Calculated properties

[hybrid DFT (HSE06)] CaF2 (Fm-3m), +1.5% biaxial strain in the (110) plane: calculated smallest valence-to-conduction band gap at the same k-point = 9.451 eV, hole effective mass (harmonic mean over directions) = 1.935 m0, elastic strain energy = 2.676 meV/atom, mean biaxial stress (tension positive) = 2.052 GPa; vs observed: unstrained CaF2 (Fm-3m): smallest direct gap 12.1 eV (far-UV reflectance)